cubic Ba2ScSnO6 [No. 225] by PBEsol => volume per atom 14 Å³/atom
YZn5 [P6/mmm] by r2SCAN => a-axis length 5.268 Å, lattice parameter c 4.131 Å, crystallographic density Dx 6.955 g cm⁻³, nearest-neighbor distance averaged over all atoms 2.644 Å; vs experiment: a = 5.185, c = 4.382 Å (diffraction)